Computed values

In the lab, TaSi2 (P6422) shows a volume of 14.47 Å³/atom (diffraction). Within CHGNet 0.3.0 (machine-learned potential), orthorhombic tantalum disilicide (space group #63) is found to have a cell volume per atom of 15.0 Å³ per atom.
rhombohedral ordered AlP0.875As0.125 (space group #160) was studied in PBEsol, where its cell volume per atom equals 20.7 Å³ per atom.
Within PBEsol, Ag4LaY (space group F-43m) is found to have a cell volume per atom of 21.4 Å³ per atom.
orthorhombic ordered CdSe0.5Te0.5 (space group #26) was studied in PBEsol, where its cell volume per atom equals 31.0 Å³ per atom.
Within PBEsol, trigonal SrLaPd2As2 (space group #164) is found to have a cell volume per atom of 22.4 Å³ per atom.
In the lab, PdTe (P63/mmc) shows a volume of 21.17 Å³/atom (diffraction). Within PBEsol, kotulskite (palladium monotelluride) (space group #194) is found to have a cell volume per atom of 21.0 Å³ per atom.
Within MS1, tetragonal Ir3Si (space group #140) is found to have a cell volume per atom of 13.4 Å³ per atom.
Within PBEsol, tetragonal ZrRu2Si2 (space group #139) is found to have a cell volume per atom of 15.3 Å³ per atom.